Computed values

At the HISS level, a (001)-cut slab of O3Pb2 (approximately 9 Å thick) shows a calculated VBM–CBM gap of 1.9 eV. According to HSE, STeZn2 in #115 has a calculated VBM–CBM gap of 1.9 eV. When ZnS0.5Te0.5 (alloy) is measured, the band gap is 2.36 eV. At the MS0 level, a sheet of CrSb3S8 in R-3m (1 layer) shows a calculated VBM–CBM gap of 0.0 eV. According to GGA-PBEsol, AuKS2 in #127 has a calculated VBM–CBM gap of 1.0 eV. At the r²SCAN level, the (11-20) surface of Al4PAsSb2 in P3m1 (8.3 Å film) shows a calculated VBM–CBM gap of 1.5 eV. At the MGGAC level, a (110) film of Ir2Co (about 9 Å thick ({100} on the underlying cubic axes), with Rh for the outermost Co) shows a calculated VBM–CBM gap of 0.0 eV. At the optB88-vdW level, CoNb3Ru2Si3 in #38 shows a calculated VBM–CBM gap of 0.0 eV. At the HSE level, a (0 1 0)-oriented surface of Ag2Ba2Sn in #15 (9.4 Å thick film) shows a calculated VBM–CBM gap of 0.0 eV. At the SCAN+rVV10 level, O2Se6SiSn3 in #21 shows a calculated VBM–CBM gap of 0.0 eV. According to HSEsol, a (1 0 0)-oriented surface of CdMg2Se2Te in #36 (6.5 Å thick film) has a calculated VBM–CBM gap of 3.2 eV. According to HSE, a (0 1 0)-oriented surface of Cd3S3SeZn in #8 (10.2 Å thick film) has a calculated VBM–CBM gap of 2.7 eV. At the r²SCAN level, the (100) surface of BaI4 in P-1 (5.7 Å film) shows a calculated VBM–CBM gap of 2.0 eV. At the HISS level, a (001)-cut slab of Hf2IrPd (thickness t ≈ 9 Å (ordered-cell indices), Ni substitution at the outermost Ir sites) shows a calculated VBM–CBM gap of 0.0 eV. At the OFR2 level, Pt3S5Te in #8 shows a calculated VBM–CBM gap of 0.0 eV. According to HSEsol, a (11-20)-oriented surface of KPrTe2 in #166 (4.6 Å thick film) has a calculated VBM–CBM gap of 2.8 eV. According to HSE03, the (110) surface of Y4ScAg5 in P4/mmm (9.9 Å film) has a calculated VBM–CBM gap of 0.0 eV. At the HSE level, a (101)-cut slab of Cu4Ni2Y (thickness t ≈ 8 Å (ordered-cell indices), Au substitution at the outermost Cu sites) shows a calculated VBM–CBM gap of 0.0 eV. According to PBEsol+DMFT, Hf2TaFe in Fmmm has a calculated VBM–CBM gap of 0.0 eV. At the r2SCAN+D4 level, a (0001)-oriented surface of hexagonal Br3La in #176 (11.1 Å thick film) shows a calculated VBM–CBM gap of 3.4 eV. Experiment gives bulk Br3La (P63/m) an optical gap of 5.4 eV (10 K, synchrotron luminescence excitation spectra). According to PBEsol+DMFT, CoGeZr in #129 has a calculated VBM–CBM gap of 0.0 eV. According to HSEsol, MoPtTi2 in #123 has a calculated VBM–CBM gap of 0.0 eV. According to HSEsol, a (1 0 0)-oriented surface of As4GeSnZn2 in #82 (14.4 Å thick film) has a calculated VBM–CBM gap of 0.9 eV. According to DD-RSH-CAM, Al2GaLi3O6 in #12 has a calculated VBM–CBM gap of 9.1 eV. At the r2SCAN+rVV10 level, FeGa4Rh5 in #123 shows a calculated VBM–CBM gap of 0.0 eV. According to GGA-PBEsol, N3RhSr3 in #176 has a calculated VBM–CBM gap of 0.0 eV. According to AM05, In2BiS in Fddd has a calculated VBM–CBM gap of 0.0 eV. At the vdW-DF level, a (11-20)-oriented surface of PSr2 in #166 (4.5 Å thick film) shows a calculated VBM–CBM gap of 0.0 eV. According to HSE, rocksalt CaTe has a calculated VBM–CBM gap of 2.3 eV. In experiments on it, the optical gap is 4.1 eV. At the HISS level, the (11-20) surface of GaAl3P2As2 in P3m1 (9.8 Å film) shows a calculated VBM–CBM gap of 2.4 eV. According to MGGAC, a (010) film of AgOF (about 10 Å thick (on the ordered crystal's own axes), with Au for the outermost Ag) has a calculated VBM–CBM gap of 0.3 eV. At the HSE level, a (1 1 1)-oriented surface of H6Na2Pd in #225 (8.3 Å thick film) shows a calculated VBM–CBM gap of 4.3 eV. According to r²SCAN, a (0 1 0)-oriented surface of Cs4O4Ru in #12 (13.2 Å thick film) has a calculated VBM–CBM gap of 0.3 eV.